crystal  space group  system  observed  theory  result
NiO  #225  -  volume 9.11 Å³/atom (diffraction)  r2SCAN+U  average volume per atom 9.2 Å³ per atom
MnFe5B3  #127  -  -  r2SCAN  magnetization M 1.61 Bohr magnetons per atom
NiMoO3  #5  -  -  r2SCAN+U  magnetization M 0.00 Bohr magnetons per atom
LiNiO2  #15  -  -  r2SCAN+U  magnetization M 0.00 Bohr magnetons per atom
Mo2S5  #12  -  -  r2SCAN+rVV10  average volume per atom 19.1 Å³ per atom
Sn2GeO4  #14  -  -  r2SCAN+rVV10  E_f -1.62 eV atom⁻¹
Li2MgAs2  Cmc21  -  -  r2SCAN+rVV10  average volume per atom 19.2 Å³ per atom
RaHfO3  Pm-3m  -  -  derived from the RPA on formation and cohesion (on r2SCAN's orbitals)  RPA formation energy per O atom -5.98 eV
Mn2WO5  #2  -  -  r2SCAN+U  crystal density 5.39 g/cm^3; decomposition energy (negative if stable) 56 meV per atom
ZnGa2S4  #227  (111) surface  -  r2SCAN  specific surface energy 0.25 J/m2
YPdF7  P21  -  -  HSE06  theoretical band gap 4.05 eV
Mn4N3  #65  -  -  r2SCAN  theoretical band gap 0.00 eV